compound, symmetry, case, method, volume [Å³ per atom], experimental value
BaCu2PAs, P4mm, -, PET-OMAD-S (machine-learned potential), 23, -
MgZnSn2O6, R3, ε_biax = -1.2% in the (0001) plane, MACE-MPA-0 (machine-learned potential), 12, -
PbRu3O8, Cmmm, -1.5% biaxial strain in the (001) plane, LDA, 11, -
Ba2TiNbO6, P4/mmm, -, PBE, 14, -
Ta4RuS8, P-3m1, -, PBE+D3(BJ), 17, -
LiAuWCl6, R3, -, rev-vdW-DF2, 22, -
InGaO3, Cm, uniaxial strain ε = -0.75% along [010], PET-OMat-S (machine-learned potential), 13, unstrained InGaO3 (P63/mmc): volume 11.42 Å³/atom (diffraction)
Ga4AlAs5, I-4, -0.8% biaxial strain in the (001) plane, PBEsol, 23, -
ordered AlP0.5As0.5, R3m, ε_biax = +1.2% in the (0001) plane, PBE+D3(BJ), 22, -
MnFe3Co4, Cm, ε_biax = +0.8% in the (001) plane, PBEsol, 11, -
ZrNbTi2Si4, Pmm2, at 2.5 GPa, PBEsol, 15, -
spinel Sn3N4, Fd-3m, at 9 GPa, LDA, 12, -